Simulation summary

| formula | space group | system | functional | remark | result | observed |
|---|---|---|---|---|---|---|
| CeIr5 | P6/mmm | - | PBEsol | - | minimum optical phonon frequency ω_min at the Γ point (imaginary modes negative) -27.59 cm-1 | - |
| NaY2CuS4 | Cmcm | - | PBEsol | - | lattice parameter a 3.854 Å; b lattice parameter 12.88 Å; lattice parameter c 13.47 Å; volumetric mass density 3.901 g/cm³; average nearest-neighbor distance ⟨dNN⟩ 2.530 Å; smallest first-neighbour distance of yttrium 2.684 Å | - |
| Ag3Cu3N2 | P-4m2 | uniaxial strain ∥ [110]: +0.75% | PBE | - | conduction-band effective mass 0.62 mₑ | - |
| AlBN2 | P3m1 | -3% biaxial strain parallel to (0001) | PET-OMAD-S (machine-learned potential) | - | strain-induced change in total energy 28.99 meV/atom; average in-plane stress (tensile positive) -20.00 GPa | - |
| KCO2 | Pbam | [010], [001] shear strain component = +3% | PBE | - | conduction-band effective mass 1.48 mₑ | - |
| InGaAlP3 | Imm2 | - | PET-OMAD-S (machine-learned potential) | - | formation energy from the elements -0.38 eV/atom | - |
| chromium diantimonide | Fdd2 | -3% biaxial strain parallel to (010) | PBE | - | electronic density of states near the Fermi level (within about 0.4 eV) 0.350 states/eV per atom; highest spin moment of any atom 2.521 Bohr magnetons; average in-plane stress (tensile positive) -5.059 GPa | unstrained CrSb2 (phase not stated): ordered moment = 1.94 μB (for Cr, 4 K, neutron diffraction) |
| Co2Ag | I4/mcm | - | PBE | - | magnetic moment per atom 1.14 Bohr magnetons per atom | - |
| Sn3Ge2Si | Cm | - | PET-OMat-S (machine-learned potential) | - | atomic volume 29.2 Å^3/atom | - |
| SnGeO4 | P2/c | -2.4% biaxial strain parallel to (100) | rigid-ion Morse (force field) | - | atomic volume 10.2 Å^3/atom | - |
| TiSnS4 | C2/m | - | LAK | doubtful: it includes the strain energy of another functional's geometry | formation energy from the elements -0.92 eV/atom | - |
| 4H-ZnS | P63mc | +0.8% biaxial strain in the (0001) plane | PBE | - | atomic volume 20.5 Å^3/atom | unstrained ZnS (4-layer polytype, P63mc): volume = 19.81 Å³/atom (diffraction) |
| RbLaIrO4 | I4mm | - | MACE-MPA-0 (machine-learned potential) | - | minimum optical phonon frequency ω_min at the Γ point (imaginary modes negative) -34.63 cm-1 | - |
| ZrTiO4 | Cmmm | - | LAK | - | atomic volume 11.9 Å^3/atom | - |
| In2PAs | P-4m2 | [001], [100] shear strain component = +2.25% | GFN1-xTB (tight binding) | - | strain-induced change in total energy 1.006 meV/atom; stress in shear 0.537 GPa | - |
| Cs2SnCdBr3Cl3 | Pmmm | - | PBEsol | - | formation energy from the elements -1.43 eV/atom | - |
| TiTaC2 | P2/m | - | PBE | - | atomic volume 10.7 Å^3/atom | - |
| B11 TiCu | - | - | PBEsol | - | electronic density of states near the Fermi level (within about 0.2 eV) 0.602 states/eV per atom; average vF 3.949 10⁵ m/s; energy per atom referenced to the P-6m2 structure -243.9 meV/atom | - |
| CoAuCu2Sn4 | P3m1 | -3% strain along the [11-20] axis, no transverse cell relaxation | PBE | - | electronic density of states near the Fermi level (within about 0.2 eV) 0.399 states/eV per atom; strain-induced change in total energy 7.499 meV/atom; σ_uniaxial (tensile > 0) -4.084 GPa | - |
| Ta3Nb5N8 | P3m1 | -1.6% biaxial strain parallel to (0001) | r²SCAN | - | strain along the (0001) plane normal 0.580 % | - |
| zirconium chloride | P2/c | -1.2% biaxial strain parallel to (010) | PET-MAD-S 1.6+D3(BJ) (machine-learned potential) | - | strain-induced change in total energy 0.863 meV/atom; average in-plane stress (tensile positive) -0.416 GPa | - |
| Y2GeSnO7 | Cm | - | optB88-vdW | doubtful | hole effective mass (harmonic mean over directions) 2.422 mₑ | - |
| TaW3C2N2 | Pmm2 | +2% biaxial strain parallel to (001) | MACE-MPA-0 (machine-learned potential) | - | atomic volume 10.6 Å^3/atom | - |
| NiSnO2Cl2 | - | atomically thin sheet, uniaxial Δa/a0 = +1.5%, with a the shortest lattice vector | LDA | doubtful | uniaxial stress (tension positive) 1.706 N/m | - |
| Sb2SSeTe | - | atomically thin sheet | MACE-MPA-0 (machine-learned potential) | without LO-TO splitting | highest phonon wavenumber at q = 0 (without LO–TO splitting) 224 cm-1 | - |
| HfZrSe4 | R-3m | - | PBE | - | atomic volume 22.7 Å^3/atom | - |
| Mn2Cu3 | C2/m | under biaxial strain of +3% in the (001) plane, other dimensions fixed | PBEsol | - | average nearest-neighbor distance ⟨dNN⟩ 2.549 Å; smallest first-neighbour distance of copper 2.540 Å; longest Cu–X distance (X = first-shell neighbor) 2.707 Å | - |
| salt of tartar | P63/mmc | - | r²SCAN | - | atomic volume 16.2 Å^3/atom | K2CO3 (P21/c): volume = 15.66 Å³/atom (diffraction) |
| CdZn7S8 | P3m1 | [0001], [1-100] shear strain component = +1.8% | PBE | without LO-TO splitting | highest phonon wavenumber at q = 0 (without LO–TO splitting) 330 cm-1 | - |
| RbMnTe2 | I-4m2 | +1.5% biaxial strain in the (001) plane | PBEsol | - | magnetic moment per atom 1.00 Bohr magnetons per atom | - |
| Fe2PtNi | Pmmm | - | r²SCAN | - | electronic density of states near the Fermi level (within about 0.2 eV) 0.578 states/eV per atom; average vF 4.798 10⁵ m/s; spin polarization near EF -50.08 %; highest spin moment of any atom 3.020 Bohr magnetons | - |
| ZnSn3O4 | P4mm | - | rVV10 | - | calculated band gap Eg 1.24 eV | - |